Simulation summary

ZrSiC2 in P3m1, (11-20)-oriented surface, 6.6 Å film by PBE0@PBE -> calculated direct gap E_g,dir 1.544 eV
Cd6SSe3Te2 in P3m1 by MACE-MPA-0 (machine-learned potential) -> arithmetic mean of the Voigt and Reuss shear moduli 13.30 GPa, VRH-averaged elastic modulus E 35.74 GPa, second-order elastic constant C11 56.46 GPa, second-order elastic constant C12 31.21 GPa, second-order elastic constant C13 25.37 GPa, second-order elastic constant C33 65.68 GPa
ordered ZnSe0.5Te0.5 in P3m1, iodine substituting for tellurium, 1 in 9 by PBEsol -> calculated widest DOS gap near the Fermi level E_F 0.582 eV, calculated energy gap between occupied and unoccupied states 0.000 eV; vs expt.: undoped ZnSe0.5Te0.5 (alloy, F-43m): band gap = 2.12 eV
RbWN2F in P4/mmm, carbon substituting for nitrogen, 25% C by r²SCAN -> density of states N(E) averaged over approximately E_F ± 0.4 eV 0.294 states/eV per atom
Sn3S2Se4 in Cm, atomically thin sheet, 2 layers by PET-OMat-S+D3(BJ) (machine-learned potential) -> cleavage energy 0.37 J/m²
ordered K0.5Rb0.5SrCl3 in Cmmm by PBE -> cell volume per atom 34.6 Å^3/atom
ordered CuIn0.5Ga0.5Se2 in I-4, nickel substituting for copper (site 1 of 2), 1 in 8 by PBEsol -> lattice parameter a 5.659 Å, lattice constant c 11.36 Å, doped-site bond distance d_avg, averaged over the 4 nearest neighbours 2.334 Å, relative change in volume per atom -0.377 %
Ge in P-3m1, neutral hydrogen interstitial, under -2% of biaxial strain in the (0001) plane, 36-atom cell, from the pure elements by PET-MAD-S 1.6 (machine-learned potential) -> defect formation enthalpy ΔH_f 1.22 eV
MgCd2SeTe2 in P3m1, (11-20) surface, 4.5 Å film by PET-MAD-S 1.6 (machine-learned potential) -> surface energy 0.27 J/m²
SnGe2S4O2 in P1 by MACE-MPA-0+D3(BJ) (machine-learned potential) -> formation energy per atom -0.76 eV per atom
Ba2PdO3 in Immm, neutral Pd vacancy, 30-atom cell by PBE -> density of states N(E) averaged over approximately E_F ± 0.4 eV 0.369 states/eV per atom
HfZrSe4 in P-3m1, Mo substituting for Hf, under +1.5% of biaxial strain in the (0001) plane, 1 in 4 by rev-vdW-DF2 -> lattice parameter a 3.784 Å, doped-site bond distance d_avg, averaged over the 6 nearest neighbours 2.618 Å, relative change in volume per atom -0.868 %
rock-salt CsBr in Fm-3m, (001) surface, 3.6 Å film by LDA -> surface energy 0.17 J/m²
ordered In0.5Ga0.5S in R3m, atomically thin sheet, 4 layers by PBE+D3(BJ) (remark: doubtful) -> calculated direct gap E_g,dir 0.908 eV
L-SbOF in Pnma, neutral F vacancy, 24-atom cell by PBEsol+D3(BJ) -> net magnetic moment of the simulation cell (spin only) 0.999 Bohr magnetons, largest on-site spin moment 0.288 Bohr magnetons
Ga2AlN3 in P3m1, neutral Ga vacancy (site 1 of 2), 24-atom cell by PW91 -> net magnetic moment of the simulation cell (spin only) 3 Bohr magnetons, largest on-site spin moment 0.632 Bohr magnetons
As2Se3 in C2/m by PBE+D3(BJ) -> calculated direct gap E_g,dir 0.651 eV; vs expt.: As2Se3 (phase not stated): smallest direct gap = 2.2 eV (single crystal, optical absorption and photoconduction)
RuNi2Si6 in Immm, (1 1 0)-oriented surface, 6.3 Å film by PBE -> surface energy 1.11 J/m²
Mg2TaMoO6 in R3 by PBEsol (remark: not the ground state) -> largest on-site spin moment 2.272 Bohr magnetons
YTaO4 in P21 by HSE06@PBE -> calculated band gap 5.06 eV; vs expt.: YTaO4 (phase not stated): optical gap = 5.0 eV (luminescence excitation spectrum)
ScAlO3 in R3c by PBE -> formation energy per atom -3.23 eV per atom
B20 CoSi, (0 0 1)-oriented surface, 11.0 Å film by LDA -> workfunction 4.76 eV; vs expt.: CoSi (P213): work function = 4.87 eV (polycrystal)
CoV2O6 in C2/m by PBEsol -> largest on-site spin moment 2.316 Bohr magnetons; vs expt.: ordered moment = 4.77 μB (for Co, including a large orbital part, at 4 K, by neutron diffraction, on a powder)
ordered In0.75Ga0.25Se0.75S0.25 in P3m1 by PBE+D3(BJ) -> lattice parameter a 3.921 Å, lattice constant c 16.28 Å